DFT results

## GeSi<sub>2</sub>O<sub>6</sub> (C222), +0.8% uniaxial strain along [001]
DFT-PBE results
energy relative to the unstrained cell: 0.216 meV/atom
uniaxial stress, positive in tension: 0.638 GPa

## TlGeBrI2 (Cm)
DFT-PBE results
volume: 45.6 Å³ per atom

## Mo<sub>3</sub>W<sub>2</sub>Nb (Cmm2)
r2SCAN+rVV10 results
density of states within about 0.2 eV of the Fermi level: 0.455 states/eV per atom

## RhRu<sub>2</sub> (Cmcm), -3% biaxial strain in the (100) plane, other dimensions held
DFT-r2SCAN results
calculated band gap: 0.00 eV

## silver (Fm-3m)
GFN1-xTB (tight binding) results
volume: 18.9 Å³ per atom
experiment: volume = 16.87 Å³/atom (diffraction)

## defect chalcopyrite mercury gallium selenide, +1% biaxial strain in the (001) plane
PET-MAD-S 1.6 (machine-learned potential) results
volume: 26.4 Å³ per atom

## Ca2TiSnO6 (I4/m)
DFT-PBEsol results
volume: 11.8 Å³ per atom

## PtRu<sub>2</sub> (C2/m)
DFT-r2SCAN results
shortest distance from Pt to its first shell of neighbours: 2.665 Å
longest distance from Pt to its first shell of neighbours: 2.814 Å

## silica (C222<sub>1</sub>), +1% uniaxial strain along [001]
DFT-r2SCAN results
longest distance from O to its first shell of neighbours: 1.614 Å
mean transverse strain: 0.042 %

## SnGeO<sub>4</sub> (Cmmm), +3.6% shear strain between [001] and [010]
DFT-PBE results
energy relative to the unstrained cell: 3.157 meV/atom
shear stress: 2.485 GPa

## AlMgPO<sub>5</sub> (P2<sub>1</sub>/c), +3.38% shear strain between [010] and [001]
PET-OMat-S (machine-learned potential) results
remark: without LO-TO splitting
highest zone-center phonon: 1140 cm⁻¹

## TaNb4N5 (P-6m2), +1.5% biaxial strain in the (0001) plane
DFT-PBE results
density of states within about 0.2 eV of the Fermi level: 0.110 states/eV per atom